First-principles data

Formula; Space group; Case; Theory; Remark; Result; experimental value
Ga2NP; R3m; at 3 GPa; BLYP; -; calculated E_g 0.00 eV; -
HfMoN2; P-6m2; -; r2SCAN; without LO-TO splitting; top zone-centre optical mode 487 cm⁻¹; -
V2GeSn; P3m1; -; PET-OMat-S (machine-learned potential); -; formation energy per atom 0.33 eV/atom; -
CdZnW2O8; P2; -1.2% uniaxial strain along [100]; PBEsol; -; volume 11.7 A^3/atom; -
zinc-blende AlP; F-43m; +3% uniaxial strain along [001]; LAK; -; "energy difference ΔE with respect to the unstrained lattice 6.124 meV atom⁻¹; tension-positive uniaxial stress 3.248 GPa"; -
InAl2Sb3; P3m1; -; HSE06@PBE; -; calculated lowest direct bandgap 1.356 eV; -
Li2ThN2; P-3; at 3 GPa; PBEsol; -; volume 12.5 A^3/atom; Li2ThN2 (P-3) at ambient pressure: volume = 13.11 Å³/atom (diffraction)
La2Ag2ZnSn; Pc; on the lattice of La2Pd2ZnSn; r2SCAN; -; average DOS within approximately ±0.4 eV of the Fermi level 0.658 states/eV per atom; -
SnSeTe; P6_3mc; at 1.5 GPa; PBE+D3(BJ); -; relative change in volume ΔV/V_0 -2.783 %; -
NbMoSe4; P-6m2; -; rSCAN; -; average DOS within approximately ±0.2 eV of the Fermi level 0.447 states/eV per atom; -
HfTi2SiO8; Pmmm; at 2.5 GPa; r2SCAN; -; calculated lowest direct bandgap 1.737 eV; -
Ti2Pt2GeSi; Pmn2_1; +0.5% uniaxial strain along [010]; PBEsol; doubtful: the average over energy may be far from the value at the Fermi level itself, and can even change the other way; average DOS within approximately ±0.4 eV of the Fermi level 0.442 states/eV per atom; -
antifluorite Rh2P; -; -; LDA; -; volume 13.6 A^3/atom; volume = 13.90 Å³/atom (diffraction)
BaSrZr2O6; P4/mmm; +3.6% biaxial strain in the (001) plane; PBE0@PBE; -; calculated lowest direct bandgap 5.868 eV; -
CrFeCoCd; F-43m; -; PBEsol; -; "average band velocity magnitude at E_F 1.250 10⁵ m/s; largest atomic spin magnetic moment 2.649 Bohr magnetons"; -
SnGe2Si2; R3m; at 1 GPa; HSE03; -; calculated lowest direct bandgap 0.297 eV; -
Mo2STe3; Imm2; -; HSE06; -; calculated lowest direct bandgap 0.983 eV; -
Ca2ZnGe3H2; Pm; +1.6% biaxial strain in the (100) plane, other dimensions held; PBE; -; "average DOS within approximately ±0.2 eV of the Fermi level 0.038 states/eV per atom; energy difference ΔE with respect to the unstrained lattice 3.810 meV atom⁻¹; mean biaxial stress (tension positive) 2.354 GPa"; -
CoPtFe; P3m1; -; PET-OMat-S (machine-learned potential); without LO-TO splitting; top zone-centre optical mode 255 cm⁻¹; -
Si2CGe; Cm; +1.2% shear strain between [010] and [001]; GFN1-xTB (tight binding); -; "average DOS within approximately ±0.2 eV of the Fermi level 0.051 states/eV per atom; energy difference ΔE with respect to the unstrained lattice 0.509 meV atom⁻¹; σ_shear 0.835 GPa"; -
Si-XII; -; -1% biaxial strain in the (0001) plane; SCC-DFTB (tight binding); -; lowest zone-center optical phonon frequency (negative if imaginary) 129.2 cm⁻¹; -
SnSiO4; I-4m2; -; SevenNet-0 (machine-learned potential); -; volume 11.6 A^3/atom; -
TaMo2Cu2Al6; Cm; -0.8% biaxial strain in the (001) plane; PET-OMat-S (machine-learned potential); -; "energy difference ΔE with respect to the unstrained lattice 0.922 meV atom⁻¹; mean biaxial stress (tension positive) -1.247 GPa"; -
Ru2PdNi2Si10; R3m; -; vdW-DF-C09; -; volume 14.7 A^3/atom; -
HfZrTiN3; P3m1; +0.75% biaxial strain in the (0001) plane; PBE; -; "unit cell dimension a 3.192 Å; c-axis lattice parameter 7.665 Å; theoretical density 8.828 g cm⁻³; average distance from each atom to its closest neighbor 2.219 Å; d_min(Zr–first shell) 2.268 Å; d_max from Zr to its first coordination shell 2.316 Å"; -
thortveitite-type Sc2Si2O7; -; -; PBE; -; "unit cell dimension a 6.553 Å; b-axis lattice constant 8.578 Å; c-axis lattice parameter 4.734 Å; theoretical density 3.304 g cm⁻³; average distance from each atom to its closest neighbor 1.723 Å; conventional unit cell angle β 102.9 degrees"; a = 6.503, b = 8.498, c = 4.682 Å (structure refinement, on the paper's own axes), density = 3.39 g/cm³
CdZnS2; P3m1; -; PBEsol; -; lowest zone-center optical phonon frequency (negative if imaginary) 49.16 cm⁻¹; -
CuZnS2; P-4m2; -; LDA; -; volume 17.5 A^3/atom; -
Cd2SSe; R3m; +0.5% biaxial strain in the (0001) plane; PBE+D3; -; volume 27.4 A^3/atom; -
In2BAs3; P3m1; +2% biaxial strain in the (0001) plane; PET-OMAD-S (machine-learned potential); -; "energy difference ΔE with respect to the unstrained lattice 6.275 meV atom⁻¹; mean biaxial stress (tension positive) 2.116 GPa"; -
L10 FeNi; P4/mmm; -; PBEsol; -; "theoretical density 8.842 g cm⁻³; average distance from each atom to its closest neighbor 2.468 Å; unit cell dimension a 2.468 Å; c-axis lattice parameter 3.531 Å; mean distance d_avg of the 12 nearest atoms from the Ni site 2.478 Å"; "a = 2.533, c = 3.582 Å (diffraction); FeNi (tetrataenite, P4/mmm): density = 8.275 g/cm³ (calculated from cell)"
LaYTi2O6; P-3m1; -; MACE-MPA-0 (machine-learned potential); -; volume 13.6 A^3/atom; -